Simulation summary

| Crystal | Space group | System | experimental value | Method | Remark | Result |
|---|---|---|---|---|---|---|
| ordered In0.5Ga0.25Al0.25As | #115 | - | - | r²SCAN | - | theoretical lowest direct bandgap 0.726 eV |
| ordered Ga0.25In0.75As | #31 | - | Ga0.25In0.75As (alloy, F-43m): band gap 0.57 eV (13 K, photoluminescence) | HSE03 | - | theoretical lowest direct bandgap 0.405 eV |
| c-boron arsenide | - | strained +1.8% in shear between [110] and [001] | unstrained BAs (F-43m): smallest direct gap 4.12 eV (298 K, ellipsometry) | PBEsol+D3(BJ) | - | theoretical lowest direct bandgap 3.181 eV |
| InGa2Sb3 | #25 | - | - | HSE06 | - | theoretical lowest direct bandgap 0.450 eV |
| LaAlTe2 | #6 | uniaxial strain ∥ [001]: -3.6%, transverse dimensions constant | - | evGW@r²SCAN | - | theoretical lowest direct bandgap 0.840 eV |
| NaSrP | #166 | - | - | MS2 | - | theoretical lowest direct bandgap 1.290 eV |
| Ra3SrTe4 | #65 | - | - | LDA | - | theoretical lowest direct bandgap 1.526 eV |
| Rb2NaAgTiSe4 | #21 | - | - | r²SCAN | - | theoretical lowest direct bandgap 1.694 eV |
| AlVO4 (aluminum orthovanadate) | #13 | - | - | DD-RSH-CAM | - | theoretical lowest direct bandgap 3.735 eV |
| SnCdS2 | #5 | lattice fixed to that of SnHgS2 | - | optB88-vdW | - | theoretical lowest direct bandgap 1.262 eV |
| Si4C3Ge | #121 | - | - | r²SCAN0 | - | theoretical lowest direct bandgap 1.621 eV |
| Cd4S3Se | I4/mmm | +1% uniaxial strain along [100] | - | HISS | - | theoretical lowest direct bandgap 2.147 eV; energy difference ΔE with respect to the unstrained lattice 0.629 meV atom⁻¹; uniaxial stress σ (positive in tension) 0.957 GPa |
| InGa2N3 | #44 | under an applied pressure of 7.5 GPa | - | HSE06 | - | theoretical lowest direct bandgap 2.115 eV |
| PbCdSe2 | R-3m | -1% uniaxial strain along [0001] | - | LDA | - | theoretical lowest direct bandgap 0.581 eV |
| Ga4PAsSb2 | Pmm2 | -1.5% uniaxial strain along [010] | - | B3PW91 | - | theoretical lowest direct bandgap 0.988 eV |
| ordered BeS0.5Se0.5 | #122 | under an applied pressure of 16 GPa | - | HSE06 | - | theoretical lowest direct bandgap 3.369 eV |
| CaMg5As4 | #164 | - | - | HSEsol | - | theoretical lowest direct bandgap 1.927 eV |
| SnGeO4 | I-4m2 | - | - | HSE06 | - | theoretical lowest direct bandgap 3.775 eV |
| SrY2F8 | #12 | uniaxial strain ∥ [001]: -1.5%, transverse dimensions constant | - | PBEsol | - | theoretical lowest direct bandgap 7.236 eV |
| antifluorite potassium telluride | - | - | - | HSE06 | - | theoretical lowest direct bandgap 2.961 eV |
| Rb4MgP2 | #166 | - | - | r²SCAN | - | theoretical lowest direct bandgap 0.907 eV |
| SiO2 (silicon dioxide) | #20 | uniaxial strain ∥ [001]: +4.5%, transverse dimensions constant | unstrained SiO2 (P42/mnm): optical gap 8.75 eV (single crystal, 290 K, optical absorption threshold) | PBEsol0 | doubtful: the cell's symmetry or starting geometry may have kept it from a lower structure | theoretical lowest direct bandgap 8.165 eV |
| Mg2PbSiSb4 | #82 | - | - | HSE06 | - | theoretical lowest direct bandgap 0.848 eV |
| RbLaSnBr6 | #149 | under biaxial strain of +2% in the (11-20) plane, other dimensions fixed | - | HSE06 | - | theoretical lowest direct bandgap 4.343 eV |
| WAlS4 | #12 | - | - | HSE06 | - | theoretical lowest direct bandgap 1.125 eV |
| SrB2SiS6 | #1 | lattice fixed to that of BaB2SiS6 | - | DSH | - | theoretical lowest direct bandgap 4.588 eV |
| Ba2SnO4 | Fddd | - | - | HSE06 | - | theoretical lowest direct bandgap 4.286 eV; mh* (harmonic average over directions) 1.565 mₑ; G_VRH 22.43 GPa; modulus of elasticity (Hill average) 60.44 GPa; isotropic Poisson ratio (VRH) 0.347; longitudinal wave velocity of the polycrystalline aggregate 4.221 km s⁻¹ |
| GeSi11 | #115 | - | - | PBEsol | - | theoretical lowest direct bandgap 0.517 eV |
| RbCdP | #129 | - | - | r²SCANh | - | theoretical lowest direct bandgap 1.444 eV |
| LiCuGa2Se2S2 | #5 | +2.4% (010) biaxial strain | - | DD-RSH-CAM | - | theoretical lowest direct bandgap 3.050 eV |
| LaCuO3 | #40 | - | - | HLE16 | - | theoretical lowest direct bandgap 0.956 eV |
| InAl2N3 | #156 | under an applied pressure of 4.5 GPa | - | SOGGA11 | - | theoretical lowest direct bandgap 1.361 eV |